Computed values

rock-salt ZnO [Fm-3m] | WC | calculated E$_{g}$: 0.86 eV; vs measured: ZnO (P63mc): band gap = 3.37 eV (powder, 10 K, photoluminescence)